First-principles data

G0W0 from r2SCAN, plus r2SCAN's shift by spin-orbit coupling gives CsLu<sub>7</sub>S<sub>11</sub> in Cmce, orthorhombic (structure relaxed with r2SCAN+rVV10) a calculated smallest direct gap of 3.49 eV.
G0W0 and the Bethe-Salpeter equation, for the lowest exciton, which may be dark or indirect predicts that Ag<sub>2</sub>WO<sub>4</sub> in Pnn2, orthorhombic (single point on the r2SCAN geometry) has a calculated optical energy gap of 2.86 eV. Experiment gives it an optical gap of 3.22 eV (at an unstated temperature, on a commercial sample).
DD-RSH-CAM gives Te on the As site (Te<sub>As</sub>) in As<sub>2</sub>TeSe<sub>2</sub> in C2/m, monoclinic (on the 4i (0.12, 0, 0.43) site) a (+/−) transition level above the valence band of 0.58 eV and a (+/−) transition level below the conduction band of 0.33 eV.
HSE06 + SOC gives orthorhombic Sb<sub>2</sub>Se<sub>3</sub> in Pnma, orthorhombic a ratio of a-axis electrical conductivity to relaxation time at 600 K without doping of 6.3e-06 ×10¹⁸ per Ω m s, an undoped electrical conductivity over relaxation time along the b axis at 600 K of 8.5e-05 ×10¹⁸ per Ω m s and a relaxation-time-normalized electrical conductivity of the undoped crystal parallel to the c axis at 600 K of 3.5e-05 ×10¹⁸ per Ω m s.
HSE06 with a spin-orbit shift predicts that the gallium(II) sulfide/bismuth tellurobromide vdW heterojunction has a calculated band gap E<sub>g</sub> of BiTeBr of 1.226 eV and a calculated band gap E<sub>g</sub> of GaS of 3.297 eV.
r2SCAN + SOC predicts that Rb<sub>2</sub>FeSe<sub>3</sub> in Cmcm, orthorhombic has a magnetocrystalline anisotropy K of 0.067 MJ/m³ and a magnetocrystalline anisotropy energy of 0.075 meV per magnetic atom.
r2SCAN + SOC gives barium magnesium uranium oxide (Ba2MgUO6) in Fm-3m, no. 225 (remark: The undoped crystal's own electrons and holes change the coefficient by 10 μV/K or more up to 10¹⁸ per cm³ at 900 K, and the second set's often at heavier doping and lower temperature too. Those values hang on the gap, and on giving electrons and holes the same relaxation time. r2SCAN usually makes a gap too narrow. HSE06 gives these bands a gap of 3.63 eV; The electrons are so heavy that they may hop rather than move in bands, which the calculation assumes) an intrinsic charge-carrier density (n<sub>i</sub>, 900 K) of 2.1e+16 per cm³.
r2SCAN + SOC gives hole carriers in KSb<sub>2</sub>(PO<sub>4</sub>)(SO<sub>4</sub>)<sub>2</sub> in P-1, triclinic (remark: The holes are so heavy that they may hop rather than move in bands, which the calculation assumes) a (S²σ/τ)_max at T = 900 K of 11 ×10¹⁰ W/(m K² s).
r²SCAN gives LaMnIrSi<sub>2</sub> in I-4m2, tetragonal an electric field gradient V<sub>zz</sub> at Ir of -2.82 ×10²¹ V/m², an EFG asymmetry (Ir) of 0.44, a size of the Ir NMR quadrupolar coupling C<sub>Q</sub> of 55.7 MHz and a highest Ir NQR frequency of 28.7 MHz.
HSE gives CeBr<sub>3</sub> in Cmcm, orthorhombic a calculated band gap of 3.74 eV. When CeBr3 (P63/m) is measured, the optical gap is 3.6 eV (film, lowest absorption peak).
r²SCAN gives ordered Al<sub>2</sub>CSe<sub>0.5</sub>S<sub>0.5</sub> in I-4, tetragonal a hole polaron effective mass of 1.0 m₀.
r2SCAN + SOC predicts that Ni<sub>5</sub>Ru in Pmmn, orthorhombic has a magnetocrystalline anisotropy K of 0.040 MJ/m³ and a magnetocrystalline anisotropy energy of 0.0028 meV per magnetic atom.
r2SCAN with HSE06's shift gives amorphous Sb36Te64 (remark: a learned potential made the glass) a refractive index (1550 nm) of 4.744.
r2SCAN+rVV10 with HSE06 band edges predicts that the hafnium disulfide/Bi<sub>2</sub>Te<sub>2</sub>S vdW heterojunction has an electron barrier from Bi<sub>2</sub>Te<sub>2</sub>S into HfS<sub>2</sub> of 0.210 eV.
HSE06 + SOC gives n-type conduction in Bi<sub>3</sub>Te<sub>2</sub>S in P-3m1, trigonal a thermoelectric power (TEP) at 900 K with doping of 1e+18 per cubic centimetre of 0 uV/K and a thermoelectric power (TEP) at 900 K with doping of 1e+19 per cubic centimetre of -3 uV/K.
r²SCAN predicts that Os-189 Moessbauer spectrometry of YbOs<sub>2</sub>Al<sub>10</sub> in Cmcm, orthorhombic has an Os Mössbauer isomer shift with respect to the ¹⁸⁹Ir source of 0.06 mm/s, an Os quadrupole coupling constant of 5.06 mm/s, an electric field gradient V<sub>zz</sub> at Os of 7.10 ×10²¹ V/m² and an EFG asymmetry (Os) of 0.27.
r2SCAN + SOC gives Co<sub>2</sub>PdNb<sub>4</sub>Se<sub>12</sub> in C2/m, monoclinic (remark: The undoped crystal's own electrons and holes change the coefficient by 10 μV/K or more up to 10²⁰ per cm³ at 300 K, up to 10²¹ at 600 K and up to 10²¹ at 900 K, and the second set's often at heavier doping and lower temperature too. Those values, of which some even have their sign reversed, hang on the overlap, and on giving electrons and holes the same relaxation time. r2SCAN can close a real gap) a Seebeck coefficient at zero doping and 300 K with 1/τ(E) ∝ DOS(E) of -48 uV/K and a Seebeck coefficient at zero doping and 600 K with 1/τ(E) ∝ DOS(E) of -65 uV/K.
r2SCAN + SOC predicts that C<sub>14</sub>H<sub>32</sub>B<sub>2</sub>MnO<sub>18</sub> in P-1, triclinic has a magnetocrystalline anisotropy K of 0.0019 MJ/m³.
r²SCAN predicts that Ir-193 Moessbauer spectrometry of La<sub>6</sub>RuIrAu<sub>2</sub> in P2<sub>1</sub>/c, monoclinic has a Mössbauer quadrupole splitting of iridium of 1.66 mm/s, an electric field gradient V<sub>zz</sub> at Ir of 10.2 ×10²¹ V/m² and an EFG asymmetry (Ir) of 0.59.
r²SCAN gives Sc3HfZr4 in Pmm2 a ΔE<sub>hull</sub> of 75 meV per atom.
LAK gives LiI in Fm-3m a C<sub>33</sub> of 30.6 GPa, a C<sub>44</sub> of 15.1 GPa and a C<sub>66</sub> of 15.1 GPa. In the lab, LiI (Fm-3m) shows a C44 of 13.5 GPa (300 K).
r2SCAN+rVV10 predicts that CdIn<sub>4</sub>As<sub>4</sub>Se in R3m, rhombohedral has a Cd root mean square displacement (1D RMSD) at 0 K of 0.047 Å, an In root mean square displacement (1D RMSD) at 0 K of 0.042 Å, an As root mean square displacement (1D RMSD) at 0 K of 0.044 Å and a Se root mean square displacement (1D RMSD) at 0 K of 0.046 Å.
r2SCAN+rVV10 gives monolayer GeSe on Pd(100) (remark: the sheet didn't stay whole) a monolayer–substrate separation of 1.652 Å.
r2SCAN + SOC predicts that Ti2MoMn in P4/mmm has a magnetocrystalline anisotropy K of 0.48 MJ/m³ and a magnetocrystalline anisotropy energy of 0.19 meV per magnetic atom.